First-principles data

| Compound | Symmetry | System | Method | Remark | Result | expt. |
|---|---|---|---|---|---|---|
| AgAl4Cu2 | R-3m | - | DFT-PBEsol | without LO-TO splitting | ω_max(Γ) 320 cm-1 | - |
| CdGaHgLiTe4 | I-4 | - | PET-MAD-S 1.6 (machine-learned potential) | - | polycrystalline transverse sound velocity 1.528 km/s; Θ_D (elastic) 159.5 K | - |
| InSe4Sn3 | P4/mmm | neutral Va_Se defect (next to 6 Sn), 32-atom supercell, elemental reference states | DFT (r2SCAN) | - | formation energy 2.16 eV | - |
| CdO (10-10) surface | P63/m | film 4.9 angstroms in thickness | DFT-PBEsol | - | computed bandgap 0.00 eV | bulk CdO (Fm-3m): optical gap 2.5 eV |
| Ba3Cr2O8 | R-3m | Sr_Ba defect (6-fold site), 1-in-6 replacement | HSE12s | - | net magnetic moment of the simulation cell (spin only) 4 μ_B; max. atomic spin moment m_s 0.883 μ_B | - |
| Ag5Zr (100) surface | C2/m | film 13.1 angstroms in thickness | HISS | doubtful: it includes the strain energy of another functional's geometry | γ_surf 1.13 J/m² | - |
| ordered Hg0.375Zn0.625S0.375Se0.625 | P3m1 | neutral Va_Se defect (site 5 of 5), 48-atom supercell, elemental reference states | DFT-PBEsol | - | formation energy 3.38 eV | - |
| Cu2GeS2Se2Zn (010) surface | Pmn21 | film 13.2 angstroms in thickness | WC | - | γ_surf 0.25 J/m² | - |
| Al5Mn2Y | I4/mmm | neutral Y_Al defect (12-fold site), supercell of 32 atoms | r2SCAN+rVV10 | doubtful | net magnetic moment of the simulation cell (spin only) 25.46 μ_B | - |
| Al3Sc12Ti | P4/mmm | La_Sc defect (site 1 of 5), 1-in-24 replacement | hybrid DFT (HSE06) | - | substitution energy E_sub 0.34 eV | - |
| AsGe3LaRh6 | P-6m2 | Ga_Ge defect, 1-in-9 replacement | hybrid DFT (HSE06) | - | density of states within about 0.4 eV of the Fermi energy 0.264 states/eV per atom | - |
| MgC2 | P42/mnm | - | DD-r2SCANH | - | computed widest gap in the density of states around E_F 4.768 eV; computed gap between the highest occupied and lowest unoccupied levels 4.768 eV | - |
| Au6HfMg5 (100) surface | C2/m | film 13.9 angstroms in thickness | hybrid DFT (HSE06) | - | computed bandgap 0.00 eV | - |
| Ir2PdSn4 (10-11) surface | R-3m | film 3.6 angstroms in thickness | DFT-PBEsol | - | γ_surf 1.01 J/m² | - |
| Ca2LaBiO6 | R-3 | (11-20) surface, 12.0 Å film | PBEsol+D3(BJ) | doubtful: it includes the strain energy of another functional's geometry | γ_surf 1.31 J/m² | - |
| MgTa2O6 | P42/mnm | Mn substituting for Mg, 1 in 4 | hybrid DFT (HSE06) | - | computed widest gap in the density of states around E_F 2.940 eV; computed gap between the highest occupied and lowest unoccupied levels 2.940 eV; net magnetic moment of the simulation cell (spin only) 5 μ_B | undoped MgTa2O6 (P42/mnm): band gap 4.28 eV (absorption edge in optical transmission) |
| Nb3Ta2Zr | P4/mmm | - | DFT (r2SCAN) | - | density of states within about 0.4 eV of the Fermi energy 1.387 states/eV per atom | - |
| double perovskite La2MgO6Pt | - | - | r2SCAN+D3(BJ) | - | computed widest gap in the density of states around E_F 2.647 eV; computed gap between the highest occupied and lowest unoccupied levels 2.647 eV | - |
| Ti2Ni2Zn3 | R-3m | (0001) surface, 12.4 Å film | DFT (r2SCAN) | - | WF 4.40 eV | - |
| Al2CTa3 | P4132 | - | DFT (r2SCAN) | - | formation energy per atom -0.54 eV/atom | - |
| Pt3Si (110) surface | C2/m | film 13.6 angstroms in thickness | DFT-PBEsol | - | density of states within about 0.2 eV of the Fermi energy 0.536 states/eV per atom | - |
| Ag5AlCu6 | Cm | neutral Ag_Cu defect (site 1 of 6), supercell of 36 atoms | DFT (r2SCAN) | - | average outward displacement of the defect's nearest neighbors 0.049 Å; largest displacement of a host atom 0.102 Å | - |
| cubic Laves phase Cr2Ti | - | - | DFT (LDA) | - | density of states within about 0.4 eV of the Fermi energy 0.678 states/eV per atom | - |
| MnFe7 | I4/mmm | (100) surface, 9.9 Å film | DFT-PBEsol | - | magnetization M 2.10 μB per atom | - |
| MnIrCl6 | C2 | - | hybrid DFT (HSE06) | - | max. atomic spin moment m_s 4.089 μ_B | - |
| S2Se4Zr3 | C2/m | - | HSE06+D3(BJ) | doubtful | m_e* 0.52 m_e | - |
| KNaCd2Sb2 | P-3m1 | - | PBEsol+D3 | - | density of states within about 0.2 eV of the Fermi energy 0.058 states/eV per atom | - |
| MoS8TiV2 | Pmm2 | neutral Mo_V defect (site 1 of 2), supercell of 24 atoms | DFT (r2SCAN) | - | density of states within about 0.4 eV of the Fermi energy 0.356 states/eV per atom; electron spin polarization in an energy window around E_F -3.65 %; net magnetic moment of the simulation cell (spin only) 4.125 μ_B; max. atomic spin moment m_s 0.996 μ_B | - |
| IrNiO4 (001) surface | P2/c | film 7.5 angstroms in thickness | PBEsol+DMFT | - | long-time d-shell moment in the paramagnet (maximum over sites) 0.978 μ_B; maximum instantaneous local moment of a d shell 1.538 μ_B; mass enhancement factor 2.461 | - |
| Cr4N (010) surface | Fdd2 | film 4.6 angstroms in thickness | DFT (LDA) | doubtful: it includes the strain energy of another functional's geometry | γ_surf 2.98 J/m² | - |
| Ni2PdSn | P4/mmm | - | DFT (r2SCAN) | doubtful: the average over energy may be far from the value at the Fermi level itself, and can even change the other way | density of states within about 0.4 eV of the Fermi energy 0.722 states/eV per atom | - |
| AlB2PAs2 | Imm2 | - | HSE12s | - | average volume per atom 15.6 Å³ per atom | - |